First-principles data

Compound	Space group	Case	Theory	Remark	Result	measured
TiNBr	R-3m	uniaxial strain ε = -3% along [11-20]	HSE06+D3(BJ)	-	average volume per atom 15.2 Å3/atom	unstrained TiNBr (Pmmn): volume 18.26 Å³/atom (diffraction)
shirokshinite (KNaMg2Si4O10F2)	-	-	DFT (r2SCAN)	-	static εr 6.2	-
LaTi2Al4	I4/mmm	-	optB88-vdW	-	formation energy from the elements -0.40 eV per atom	-
SrNa2SiS3Se	Cm	-	DFT (r2SCAN)	-	static εr 10.4	-
In5AlN3P3	P3m1	+3.6% [0001]/[1-100] shear strain	WC	-	density of states within about 0.4 eV of the Fermi energy 0.068 states/eV per atom; E_strain 2.288 meV/atom; τ_shear 1.034 GPa	-
kotulskite (PdTe)	P63/mmc	+2.4% uniaxial strain along [1-100]	PET-OMat-S (machine-learned potential)	without LO-TO splitting	highest Γ-point phonon frequency 172 cm^-1	-
RbTlInNbTe4	I222	on the lattice of CsTlInNbTe4	PBE0	-	theoretical minimum direct band gap 2.495 eV	-
CsGaH2	Cmcm	-	DFT (r2SCAN)	-	ρ_calc 3.769 g/cm^3; ⟨dNN⟩ 1.976 Å; cell length a 6.083 Å; lattice parameter b 12.63 Å; unit-cell parameter c 4.692 Å; mean distance between the cesium site and the 6 closest atoms 3.014 Å	-
CsMgRhCl6	P312	-	DFT-PBEsol	-	G_VRH 8.54 GPa; Young's modulus (Voigt–Reuss–Hill average) 22.38 GPa; elastic stiffness coefficient c11 38.14 GPa; elastic stiffness coefficient c12 14.97 GPa; elastic stiffness coefficient c13 11.94 GPa	-
Li2CaSiS4	I-42m	-	DFT-PBEsol	-	formation energy from the elements -1.38 eV per atom	-
Sc2Co3Ga	R-3m	uniaxial strain ε = -1% along [1-100]	hybrid DFT (HSE06)	-	softest optical mode frequency at q = 0 (negative if unstable) 91.67 cm^-1	-
KNa2PO3S	Cm	-	DFT (r2SCAN)	doubtful	hole eff. mass (directional harmonic avg.) 3.764 m_e	-
ordered Al0.75Ga0.25	Pm-3m	-	PET-OMAD-S (machine-learned potential)	-	compression modulus 74 GPa	-
Ni3C	R-3c	-1% uniaxial strain along [11-20]	DFT (r2SCAN)	-	softest optical mode frequency at q = 0 (negative if unstable) 133.7 cm^-1	-
Li2Cu2SeTe	P-6m2	-	OFR2	-	average volume per atom 18.0 Å3/atom	-
MgGeN2	R3m	-	AM05	without LO-TO splitting	highest Γ-point phonon frequency 803 cm^-1	-
Ge2SO3	P21	-	r²SCAN+rVV10	-	formation energy from the elements -1.40 eV per atom	-
RhCu3	Pmmm	-	DFT-PBEsol	-	density of states within about 0.2 eV of the Fermi energy 0.895 states/eV per atom; ⟨vF⟩ 3.279 10⁵ m/s; G_VRH 57.50 GPa; Young's modulus (Voigt–Reuss–Hill average) 156.9 GPa; free-carrier plasma energy averaged over all directions 5.811 eV; direction-averaged ρλ 6.851 10⁻¹⁶ Ω m²	-
C49 ZrSi2	-	-	WC	-	density of states within about 0.2 eV of the Fermi energy 0.236 states/eV per atom	-
Al2InGa2As5	Cm	+1.2% biaxial strain in the (010) plane	DFT (r2SCAN)	-	softest optical mode frequency at q = 0 (negative if unstable) 57.47 cm^-1	-
HPbSeCl	C2/m	-	rVV10	without LO-TO splitting	highest Γ-point phonon frequency 2261 cm^-1	-
SrCaAuZn	Amm2	-	PET-OMAD-S (machine-learned potential)	-	G_VRH 14.75 GPa; Young's modulus (Voigt–Reuss–Hill average) 38.90 GPa; Poisson's ratio (Voigt–Reuss–Hill average) 0.319; vL (polycrystal) 3.043 km s⁻¹; transverse sound velocity vt of the polycrystalline aggregate 1.571 km s⁻¹; θD from the mean sound velocity 174.4 K	-
La2GaSi2	Immm	-	DFT-PBEsol	-	density of states within about 0.2 eV of the Fermi energy 0.751 states/eV per atom; G_VRH 40.97 GPa; Young's modulus (Voigt–Reuss–Hill average) 103.2 GPa; free-carrier plasma energy averaged over all directions 3.643 eV; direction-averaged ρλ 16.64 10⁻¹⁶ Ω m²; Poisson's ratio (Voigt–Reuss–Hill average) 0.259	-
Cd5Se3Te2	Imm2	-1.6% biaxial strain in the (010) plane	hybrid DFT (HSE06)	without LO-TO splitting	highest Γ-point phonon frequency 191 cm^-1	-
Ti2Ni3Al	P4/mmm	in the Ti2Ru3Al lattice	hybrid DFT (HSE06)	-	theoretical electronic band gap 0.00 eV	-
ilmenite-type MgGeO3	-	uniaxial strain ε = -1% along [0001]	AM05	-	average volume per atom 9.7 Å3/atom	unstrained MgGeO3 (R-3): volume 9.67 Å³/atom (diffraction)
LiGaS2	P-4m2	-	PET-MAD-S 1.6+D3(BJ) (machine-learned potential)	-	G_VRH 24.33 GPa; Young's modulus (Voigt–Reuss–Hill average) 63.08 GPa; elastic stiffness coefficient c11 114.2 GPa; elastic stiffness coefficient c12 13.47 GPa; elastic stiffness coefficient c13 35.12 GPa; elastic stiffness coefficient c33 71.83 GPa	-
KTlSe2	I4/mcm	-	DFT-PBEsol	-	formation energy from the elements -0.64 eV per atom	-
LaInSeS	Pm	-	r²SCAN+D3(BJ)	-	formation energy from the elements -1.66 eV per atom	-
CuInAl2Ga2O8	Imm2	-	DFT (LDA)	doubtful: the gap is so narrow that the bands may be crossed or inverted	theoretical electronic band gap 0.13 eV	-
B8 BaO	-	biaxial ε∥ = +1%, (10-10) plane	hybrid DFT (HSE06)	-	theoretical minimum direct band gap 3.804 eV	unstrained BaO (NaCl type, Fm-3m): smallest direct gap 3.98 eV (single crystal, 2 K, direct gap at X point)
TiAg2Zn	I4/mmm	-	DFT-PBEsol	-	formation energy from the elements -0.04 eV per atom	-